DFT results

Task: estimate the r²SCAN result for monoclinic AgV3O6 (P2, monoclinic).
Answer: net magnetic moment μ 0.4 μ_B/atom

Task: estimate the vdW-DF result for MnPTe3 (C2/m) (-1% biaxial strain in the (001) plane).
Answer: net magnetic moment μ 0.0 μ_B/atom

Task: estimate the GGA-PBE result for tetragonal CoKO2 (I-4, tetragonal) (-0.75% (001) biaxial strain).
Answer: net magnetic moment μ 0.0 μ_B/atom

Task: estimate the r²SCAN result for tetragonal Ru2GdSi2 (I4/mmm, tetragonal).
Answer: net magnetic moment μ 1.4 μ_B/atom
Measurements on Ru2GdSi2 (I4/mmm) find a saturation moment per atom of 1.4 μB (ThCr2Si2-type tetragonal, forced ferromagnetic, single crystal, 5 K, magnetization).

Q: What does GGA-PBEsol give for hexagonal BiMn (P63/mmc, hexagonal) (+2.4% (0001) biaxial strain, out-of-plane dimension fixed)?
A: The net magnetic moment μ is 1.7 μ_B/atom.
Experiment gives unstrained BiMn (NiAs type, P63/mmc) a saturation moment per atom of 1.98 μB (annealed above 200 C).

Q: What does GGA-PBEsol give for Ti2NbVO8 (Cm)?
A: The net magnetic moment μ is 0.2 μ_B/atom.

Q: What does GGA-PBE give for orthorhombic SnVS4 (Imma, orthorhombic)?
A: The net magnetic moment μ is 0.2 μ_B/atom.

Q: What does rev-vdW-DF2 give for monoclinic FeMnP2S6 (C2, monoclinic) (ε_[010] = +1.5%, uniaxial)?
A: The net magnetic moment μ is 0.8 μ_B/atom.

Q: What does GGA-PBEsol give for monoclinic AuMnZr (C2/m, monoclinic) (-3% (010) biaxial strain)?
A: The net magnetic moment μ is 1.0 μ_B/atom.

Task: estimate the GGA-PBEsol result for cubic NiFe (Pm-3m, cubic).
Answer: net magnetic moment μ 1.7 μ_B/atom
In the lab, Fe0.5Ni0.5 (alloy, Fm-3m) shows a saturation moment per atom of 1.56 μB (single crystal, 300 K, disordered, volume magnetization).

Task: estimate the GGA-PBEsol result for orthorhombic Fe6TiSi6 (Cmmm, orthorhombic).
Answer: net magnetic moment μ 0.0 μ_B/atom

Q: What does rev-vdW-DF2 give for CuCrNI (R3m) (at 1 GPa) (remark: not the ground state)?
A: The net magnetic moment μ is 0.8 μ_B/atom.

Q: What does LDA give for cubic Mn2IrFe (Fm-3m, cubic)?
A: The net magnetic moment μ is 1.7 μ_B/atom.

Q: What does PBE+U give for rhombohedral V3BaO6 (R3m, rhombohedral)?
A: The net magnetic moment μ is 0.5 μ_B/atom.

Q: What does r²SCAN give for LiBaMnF6 (Cc)?
A: The net magnetic moment μ is 0.4 μ_B/atom.

Q: What does GGA-PBE give for rhombohedral Co2RhIr (R-3m, rhombohedral) (+2.25% [0001]/[1-100] shear strain)?
A: The net magnetic moment μ is 0.9 μ_B/atom.